First-principles data

The point defect Hg_Zn in ZnNiGaO4 (space group #74) (substitution level 1/4) was studied in r²SCAN, where its density of states N(E) averaged over approximately E_F ± 0.4 eV equals 0.181 states/eV per atom, its degree of spin polarisation around E_F equals 99.10 %, its net magnetic moment of the simulation cell (spin only) equals 4 μ_B and its highest spin moment of any atom equals 1.196 μ_B.

Within HISS, the (11-20) surface of TlCdInBr6 (space group P312) (10.5 Å film) is found to have a valence band maximum below the vacuum level of 8.01 eV.

A neutral Cu-on-Au antisite (10-fold site) in CaAu10Cu2 (space group P-1) (26-atom cell, from the pure elements) was studied in HSE06 (remark: doubtful: it includes the strain energy of another functional's geometry), where its formation energy E_f equals -0.28 eV.

Within HSE06, a (11-20) slab of ordered Ga0.25Al0.75P0.75As0.25 (space group #156) (9.7-Å-thick slab) is found to have a mean nearest-neighbour distance of 2.349 Å, a height difference between the highest and lowest nuclei in the film of 8.445 Å and a minimum interatomic distance of 2.291 Å.

Within HSE12s, SrCaNb2O6 (space group I-42m) is found to have a density of states N(E) averaged over approximately E_F ± 0.2 eV of 0.255 states/eV per atom.

Within r²SCAN, the neutral point defect Rh_i in Y5Rh2Pd (space group #69) (supercell of 32 atoms) is found to have a density of states N(E) averaged over approximately E_F ± 0.4 eV of 0.745 states/eV per atom.

WC-type niobium mononitride was studied in PBEsol (remark: doubtful: it relaxed to a cell whose proportions differ from the given one's by over 8%), where its compression modulus equals 339 GPa. Measurements on NbN (hexagonal epsilon-NbN, P63/mmc) find a bulk modulus of 373.3 GPa (ceramic, 300 K, ultrasonic interferometry).

A (100) slab of AgSnBi (space group #107) (5.0-Å-thick slab) was studied in PBEsol, where its theoretical E_g equals 0.00 eV.

Within LDA, SrAu2Cu (space group #166) is found to have a theoretical E_g of 0.00 eV.

The neutral point defect H_i in Zr3AlO (space group #63) (30-atom simulation cell, with respect to the elemental phases) was studied in LDA (remark: doubtful: it includes the strain energy of another functional's geometry), where its formation energy E_f equals -0.99 eV.

Within PBEsol+D3(BJ), Mg2Zn3Se4Te (space group R3m) is found to have a theoretical widest band gap in the vicinity of the Fermi level of 0.504 eV and a theoretical HOMO-LUMO gap of 0.504 eV.

The point defect Se_Te in Sn3Te2S2 (space group #2) (substitution level 1/10) was studied in r²SCAN, where its density of states N(E) averaged over approximately E_F ± 0.4 eV equals 0.341 states/eV per atom.

Within WC, a (100) slab of Ba4LaO5 (space group #79) (4.3-Å-thick slab) is found to have a density of states N(E) averaged over approximately E_F ± 0.2 eV of 0.340 states/eV per atom.

Within HSE06, the (100) surface of MgC2 (space group P42/mnm) (7.8 Å film) is found to have a surface formation energy of 1.11 J/m2.

Within GAM, CaAu10Ag2 (space group #2) (remark: doubtful) is found to have a density of states N(E) averaged over approximately E_F ± 0.4 eV of 0.255 states/eV per atom.

Within r²SCAN, a neutral P vacancy in Bi3PS3 (space group P21/m) (28-atom cell) is found to have a mean radial displacement of the defect's first coordination shell (positive outward) of 0.024 Å and a maximum host-atom displacement Δr_max of 0.767 Å.

Within PBEsol, the neutral point defect C_i in Ca4AuAg2 (space group #166) (28-atom simulation cell, with respect to the elemental phases) is found to have a formation energy E_f of 2.03 eV.

Within PBEsol, the point defect Al_Ge in La4GeTe3 (space group #65) (substitution level 1/4) is found to have a density of states N(E) averaged over approximately E_F ± 0.4 eV of 0.508 states/eV per atom.

Within MACE-MPA-0 (machine-learned potential), the neutral point defect Vac_Te (site 1 of 2) in ordered Cd0.5Zn0.5Se0.5Te0.5 (space group #24) (32-atom simulation cell, with respect to the elemental phases) is found to have a formation energy E_f of 2.85 eV.

Within LDA, the (0001) surface of hcp Hf (space group P63/mmc) (12.5 Å film) is found to have a density of states N(E) averaged over approximately E_F ± 0.2 eV of 1.026 states/eV per atom.

Within BEEF-vdW, the neutral point defect Si_Au in YAuSi (space group #62) (supercell of 24 atoms) is found to have a density of states N(E) averaged over approximately E_F ± 0.4 eV of 0.426 states/eV per atom.

Hf2Zr2S3Se5 (space group P1) was studied in rVV10, where its theoretical widest band gap in the vicinity of the Fermi level equals 0.270 eV and its theoretical HOMO-LUMO gap equals 0.270 eV.

Within HSE06, the neutral point defect Vac_Sb (next to 3 Al and 1 Ga) in ordered Ga0.2Al0.8Sb (space group #82) (supercell of 30 atoms) is found to have a theoretical widest band gap in the vicinity of the Fermi level of 0.445 eV and a theoretical HOMO-LUMO gap of 0.000 eV. When Ga0.2Al0.8Sb (alloy, F-43m) is measured, the band gap is 1.49 eV (300 K, cast ingot, p-type 8.6e17 to 2.8e18 cm-3, optical).

A (11-20) slab of ScPtNiGa (space group #186) (10.4-Å-thick slab) was studied in HSE06 (remark: doubtful: it includes the strain energy of another functional's geometry), where its surface formation energy equals 1.60 J/m2.